Task: estimate the r2SCAN meta-GGA result for X2-scandium oxyorthosilicate (C2/c) (+1.5% biaxial strain parallel to (001)).
Answer: cell volume per atom 11.9 A^3/atom

Task: estimate the r2SCAN-L result for Cr3Si (Pm-3n) (+1% biaxial strain in the (001) plane).
Answer: cell volume per atom 11.4 A^3/atom
Experiment gives unstrained Cr3Si (Pm-3n) a volume of 11.81 Å³/atom (diffraction).

Task: estimate the DFT (PBEsol) result for Fe6Si (R-3m) (at 7.5 GPa).
Answer: cell volume per atom 10.4 A^3/atom

Q: What does PET-MAD-S 1.6+D3(BJ) (machine-learned potential) give for C2H8IN (C2/m)?
A: The cell volume per atom is 11.2 A^3/atom.

Q: What does MACE-MPA-0 (machine-learned potential) give for V4Nb (R-3m)?
A: The cell volume per atom is 14.4 A^3/atom.

Q: What does r2SCAN meta-GGA give for La2GaAl2Sn (P-6m2)?
A: The cell volume per atom is 25.8 A^3/atom.

Task: estimate the r2SCAN+D3(BJ) result for osmium tetroxide (I-42m).
Answer: cell volume per atom 15.4 A^3/atom
In the lab, OsO4 (C2) shows a volume of 16.43 Å³/atom (diffraction).

Task: estimate the HSE06+D3(BJ) result for niobium trisulfide (Cmcm).
Answer: cell volume per atom 17.5 A^3/atom